Compound  Space group  measured  Method  Volume [Å³ per atom]
Cs2YbI2Br2  Cmmm  -  r2SCAN+rVV10  42.2
defect chalcopyrite CdAl2Te4  -  -  r2SCAN  33.0
Sm2Cu3Sn6  I4mm, tetragonal  -  r2SCAN  22.9
Ti6N7  Cmmm, orthorhombic  -  r2SCAN  11.4
Mg4PtO6  C2/m, monoclinic  -  r2SCAN  10.4
VCrSi4  P6422, hexagonal  -  r2SCAN  12.1
Y2AsI2  R-3m, rhombohedral  -  optB86b-vdW  31.0
C15 LaPt2  -  volume 19.43 Å³/atom (diffraction)  r2SCAN  19.9
KHf3Sb2  P4/mmm, tetragonal  -  r2SCAN+rVV10  25.9
NpGeAs  P21/m, monoclinic  -  r2SCAN  23.5
antifluorite Ir2P  -  volume 14.19 Å³/atom (diffraction)  PBE  14.5
Ni2Ga  P2/m  -  r2SCAN  11.4